Crystal & Symmetry & Case & Method & Mean electron effective mass [m_e] & lab value \\
\hline
Ga2AlInO6 & Pm & 2 + 2 superlattice & DFT (PBEsol) & 0.27 & - \\
HgMgSe2 & P63mc & - & RPBE & 0.06 & - \\
Th2N2BrCl & P4mm & 1 + 1 superlattice & optB88-vdW & 0.73 & - \\
CuAu-ordered Ga0.5In0.5P & - & - & MS2 & 0.10 & Ga0.5In0.5P (alloy, F-43m): electron mass 0.092 m_e (film, optically detected cyclotron resonance) \\